How well do first-principles methods describe rock-salt NaF (Fm-3m)?

Thermal expansion at 300 K: calculated: DFT (PBEsol) 31.93 10⁻⁶/K; PET-OMAD-S (machine-learned potential) 34.96 10⁻⁶/K; DFT-LDA 26.31 10⁻⁶/K; r2SCAN, quasi-harmonic to first order 30.5 10⁻⁶/K; DFT (PBE) 33.73 10⁻⁶/K | expt.: 31.7 10⁻⁶/K (300 K); 36 10⁻⁶/K (293 K); 33.5 10⁻⁶/K (cubic, single crystal)
Shear modulus: calculated: DFT (PBE) 29.5 GPa; hybrid DFT (HSE06) 32.6 GPa; PET-MAD-S 1.6 (machine-learned potential) 34.13 GPa; DFT (r2SCAN) 35.5 GPa; r2SCAN+D3(BJ) 36.71 GPa; DFT (PBEsol) 31.99 GPa; PW91 30.98 GPa; PBE0 32.6 GPa; PBE+D3 32.8 GPa; revPBE+D3 31.4 GPa; PBE+D4 31.19 GPa; B3LYP 32.7 GPa; DFT-LDA 37.08 GPa; optB86b-vdW 32.8 GPa | expt.: 31 GPa (polycrystal, 298 K)
Bulk modulus: calculated: revPBE+D3 46.3 GPa; DFT (PBEsol) 49.59 GPa; PBEsol, Reuss's bound at 300 K, on the crystal relaxed again in that 41.8 GPa; DFT (PBE) 45.14 GPa; DFT (r2SCAN) 55 GPa; DFT-LDA 61.54 GPa; PBE0 49.5 GPa; r2SCANh 55.5 GPa; vdW-DF3-opt2 50.4 GPa; OFR2 53.8 GPa; SCAN 59.6 GPa; hybrid DFT (HSE06) 49.5 GPa; MS2 51.4 GPa; r2SCAN0 57 GPa | expt.: 46.5 GPa (NaCl structure, 298 K, adiabatic)
Grüneisen parameter at 300 K: calculated: PET-OMAD-S (machine-learned potential) 1.62; r2SCAN, quasi-harmonic to first order 1.54; DFT (PBE) 1.579; DFT-LDA 1.527; DFT (PBEsol) 1.571 | expt.: 1.51 (NaCl structure, from thermal data); 1.57 (298.15 K, thermodynamic)
Longitudinal speed of sound: calculated: DFT (PBE) 5.623 km/s; SCAN 5.89 km/s; DFT (r2SCAN) 5.95 km/s; rVV10 5.88 km/s; MACE-MPA-0+D3(BJ) (machine-learned potential) 5.022 km/s; DFT-LDA 6.068 km/s; revTPSS 5.58 km/s; rev-vdW-DF2 5.542 km/s; vdW-DF3-opt2 5.82 km/s; r2SCAN+rVV10 6.03 km/s; vdW-DF2 5.87 km/s; AM05 5.54 km/s; BEEF-vdW 5.72 km/s; DFT (PBEsol) 5.726 km/s | expt.: 5.66 km/s (rock salt, polycrystal); 5.67 km/s (298 K); 5.663 km/s (NaCl structure, polycrystal, derived from elastic constants and density, VRH average)
Highest zone-center phonon (calculated without LO-TO splitting): calculated: MS2 250 cm⁻¹; PET-OMat-S (machine-learned potential) 225.9 cm⁻¹; revPBE+D3 247 cm⁻¹; PBE0 239 cm⁻¹; r2SCAN+D4 265 cm⁻¹; DFT (PBEsol) 243.1 cm⁻¹; hybrid DFT (HSE06) 238 cm⁻¹; DFT (r2SCAN) 262 cm⁻¹; vdW-DF3-opt2 252 cm⁻¹; AM05 225 cm⁻¹; PET-MAD, harmonic, on a structure that the potential relaxed and DFT didn't 270 cm⁻¹; DFT (PBE) 228.7 cm⁻¹; DFT-LDA 278 cm⁻¹; SCAN 276 cm⁻¹ | expt.: 250.5 cm⁻¹
Band gap: calculated: HSE03 8.62 eV; revPBE+D3 6.52 eV; rev-vdW-DF2 6.20 eV; mBJ 11.12 eV; PBE0 9.18 eV; GW (G₀W₀@PBE) 10.64 eV; HSE06, on the r2SCAN structure 8.61 eV; GW (G₀W₀@LDA) 10.73 eV; QSGW with the vertex, on the r2SCAN structure 13.07 eV; mBJ, on the r2SCAN structure 11.25 eV; DFT (PBE) 6.09 eV; vdW-DF3-opt2 6.24 eV; G₀W₀@HSE06, on the r2SCAN structure 12.37 eV; r2SCAN+D3 7.41 eV | expt.: 11.5 eV (approximate)
Density: calculated: DFT-LDA 3.031 g/cm³; DFT (PBE) 2.692 g/cm³; r2SCAN0 2.93 g/cm³; hybrid DFT (HSE06) 2.8 g/cm³; r2SCAN+rVV10 2.92 g/cm³; DFT (PBEsol) 2.812 g/cm³; DFT (r2SCAN) 2.88 g/cm³ | expt.: 2.79 g/cm³ (293 K)
Cohesive energy: calculated: DFT (PBE) 3.83 eV/atom; AFQMC, on the r2SCAN structure 4.01 eV/atom; AFQMC 4.018 eV/atom; AFQMC on cohesion (with the RPA's size correction) 4.014 eV/atom; RPA, on the r2SCAN structure 3.83 eV/atom; the RPA on formation and cohesion (on r2SCAN's orbitals) 3.83 eV/atom; diffusion Monte Carlo on cohesion (with LDA's fixed nodes) 3.98 eV/atom; DFT (r2SCAN) 3.93 eV/atom; r2SCAN+rVV10 3.99 eV/atom; diffusion Monte Carlo, on the r2SCAN structure 3.96 eV/atom | expt.: 761 kJ/mol, or 3.94 eV per atom (heats of formation)
Formation energy: calculated: DFT (PBE) -2.712 eV/atom; optB88-vdW -2.934 eV/atom; DFT-LDA -2.894 eV/atom; PBE0 -2.827 eV/atom; PBE+D4 -2.747 eV/atom; DFT (PBEsol) -2.699 eV/atom; hybrid DFT (HSE06) -2.816 eV/atom; vdW-DF-cx -2.779 eV/atom; LAK -3.064 eV/atom; revPBE+D3 -2.786 eV/atom; DFT (r2SCAN) -2.951 eV/atom; HSE06+D3 -2.931 eV/atom; revTPSS -2.676 eV/atom; HSEsol -2.827 eV/atom | expt.: -571 kJ/mol, or -2.96 eV/atom (formation enthalpy, 298 K); -576.5 kJ/mol, or -2.988 eV/atom (formation enthalpy, rocksalt, 298 K); -569 kJ/mol, or -2.95 eV/atom (formation enthalpy, 298 K); -574 kJ/mol, or -2.97 eV/atom (formation enthalpy, 298 K)